Computed values

Calculations on In$_{4}$Ga$_{2}$NSb$_{5}$ (P3m1) with MACE-MPA-0 (machine-learned potential) yield an E$_{form}$ of 0.03 eV atom⁻¹.
Calculations on ordered YAlGe$_{0.5}$Si$_{0.5}$ (Amm2) (external pressure of 4 GPa) with DFT-PBEsol yield a unit-cell parameter a of 5.617 angstrom, a unit cell dimension b of 3.958 angstrom, a length of lattice vector c of 10.11 angstrom, a calculated density of 4.913 g/cm^3, a mean nearest-neighbour distance of 2.705 angstrom and a shortest bond length from Ge to its first coordination sphere of 2.661 angstrom.
With MACE-MPA-0 (machine-learned potential), we obtain for KNa$_{2}$PS$_{4}$ (I$\bar{4}$2m) a lowest zone-center optical phonon frequency (negative if imaginary) of 66.66 cm^-1.
Calculations on W3MoS8 (Pmm2) with PET-OMat-S+D3(BJ) (machine-learned potential) yield a mean atomic volume of 17.6 A^3/atom.
Calculations on In$_{3}$PAs$_{2}$ (P3m1) (+2% [0001] uniaxial strain, lateral dimensions fixed) with DFT-PBE yield a strain energy E$_{s}$ of 3.464 meV per atom and an applied uniaxial stress (σ > 0 for tension) of 1.927 GPa.
With SevenNet-0 (machine-learned potential), we obtain for InGaNSb (Pmn21) an E$_{form}$ of -0.04 eV atom⁻¹.
With PBE+D3(BJ), we obtain for HgZnS2 (P63mc) (+0.75% uniaxial strain along [1-100]) a mean atomic volume of 22.3 A^3/atom.
With PET-MAD-S 1.6 (machine-learned potential), we obtain for Li$_{2}$SiWO$_{6}$ (P4/m) a Voigt–Reuss–Hill shear modulus of 133.1 GPa, an aggregate Young's modulus Y (VRH) of 320.9 GPa, a stiffness matrix element C11 of 328.6 GPa, a stiffness matrix element C12 of 99.04 GPa, a stiffness matrix element C13 of 79.66 GPa and a stiffness matrix element C33 of 473.8 GPa.
With DFT (LDA), we obtain for ordered Hf$_{0.5}$Zr$_{0.5}$TaSe$_{4}$ (P2/m) a DOS within ~0.4 eV of E$_{F}$ of 0.378 states/eV per atom.
With DFT-PBEsol, we obtain for intermetallic Fe$_{3}$CoPd$_{4}$Ni$_{4}$ (Pmm2) (+1.6% biaxial strain parallel to (001)) a mean atomic volume of 12.3 A^3/atom.
Calculations on YAl3O6 (R3) (on the lattice of InAl3O6) with DFT-PBE yield a mean nearest-neighbour distance of 1.908 angstrom and an average of the 6 shortest interatomic distances from the Y site of 2.296 angstrom.
Calculations on Mg5ZnO6 (C2/m) (-3% biaxial strain in the (001) plane, other dimensions held) with PET-MAD-S 1.6 (machine-learned potential) yield a strain energy E$_{s}$ of 23.58 meV per atom and a ⟨σ$_{∥}$⟩ (tension positive) of -14.46 GPa.
With r2SCAN+D3(BJ), we obtain for mercury(II) sulfide (P6$_{3}$mc) (initial symmetry P63mc, configuration 2) a mean atomic volume of 25.8 A^3/atom. When HgS (F-43m) is measured, the volume is 25.05 Å³/atom (diffraction).
With DFT (LDA), we obtain for lanthanum copper oxide (LaCuO$_{3}$) (Pm$\bar{3}$m) (Pm-3m starting model) an E$_{form}$ of -2.28 eV atom⁻¹.
With DFT-PBE, we obtain for intermetallic PdPtNi$_{2}$ (R$\bar{3}$m) (lattice fixed to that of FePtNi$_{2}$) a DOS within ~0.2 eV of E$_{F}$ of 1.454 states/eV per atom, a mean Fermi speed of 3.033 10⁵ m/s, a spin polarization P close to the Fermi level of -70.30 %, a largest local spin magnetic moment μ$_{spin}$ of 0.761 μB, an unscreened plasma energy averaged over polarisation directions of 6.737 eV and a free-carrier plasma energy in the ab plane of 7.048 eV.
With GFN1-xTB (tight binding), we obtain for columbium (+1% biaxial strain parallel to (001)) a mean atomic volume of 19.2 A^3/atom. Experiment gives unstrained Nb (Im-3m) a volume of 18.56 Å³/atom (diffraction).
Calculations on calcium titanium ruthenium oxide (Ca$_{2}$TiRuO$_{6}$) (I4/m) with SevenNet-l3i5 (machine-learned potential) yield a mean atomic volume of 11.6 A^3/atom.
With PET-OMat-S (machine-learned potential), we obtain for α-ditantalum carbide (-1% biaxial strain parallel to (0001)) a strain energy E$_{s}$ of 4.115 meV per atom and a ⟨σ$_{∥}$⟩ (tension positive) of -4.830 GPa.
With DFT-PBE, we obtain for cubic zinc monosulfide (remark: doubtful: it includes the strain energy of another functional's geometry) an energy relative to the P63mc phase of -1.87 meV per atom.
Calculations on Ag$_{3}$TaSe$_{2}$Te$_{2}$ (Cmm2) with PET-OMat-S (machine-learned potential) yield a lowest zone-center optical phonon frequency (negative if imaginary) of 36.39 cm^-1.
With PET-OMat-S (machine-learned potential), we obtain for CdSnSeTe (Pmm2) a mean atomic volume of 30.1 A^3/atom.
With GW (G0W0 from PBE), we obtain for wurtzite MgSe (P63mc) a computed smallest direct gap of 4.142 eV. In the lab, MgSe (zincblende, F-43m) shows a band gap of 4.0 eV.
With PBE+rVV10L, we obtain for a two-dimensional crystal of indium gallium selenide (In$_{5}$GaSe$_{6}$) (biaxial strain ε$_{∥}$ = +3%) an IP of 5.79 eV.
Calculations on ordered Zr$_{0.4}$Ti$_{0.6}$N (C2/m) with PET-OMAD-S (machine-learned potential) yield a bulk modulus B of 249 GPa.
With DFT-PBE, we obtain for intermetallic RuNb$_{4}$ (I4/mmm) (external pressure of 3 GPa) a DOS within ~0.2 eV of E$_{F}$ of 1.100 states/eV per atom.
With HSE06@PBE, we obtain for GaBAs2 (R3m) a computed E$_{g}$ of 0.84 eV.
With PET-OMat-S (machine-learned potential), we obtain for intermetallic WRe$_{7}$ (Pmmm) an E$_{form}$ of 0.10 eV atom⁻¹.
With DFT-PBEsol, we obtain for CsCl-type ZrPt a DOS within ~0.2 eV of E$_{F}$ of 0.984 states/eV per atom.
Calculations on potassium silver zirconium sulfide (KAgZrS$_{3}$) (Cmcm) with DFT-PBE yield a mean atomic volume of 23.6 A^3/atom.
Calculations on titanium iridium silicide (Ti$_{3}$IrSi$_{4}$) (Pm) with DFT (r2SCAN) yield a shortest bond length from Si to its first coordination sphere of 2.411 angstrom and a first-shell Si bond distance (max.) of 2.735 angstrom.
With PET-OMAD-S (machine-learned potential), we obtain for NaTlSb$_{2}$S$_{4}$ (C2/m) a bulk modulus B of 38 GPa.
With DFT-PBEsol, we obtain for magnesium cadmium zinc sulfide (MgCdZnS$_{3}$) (P3m1) a m$_{e}$* of 0.18 mₑ.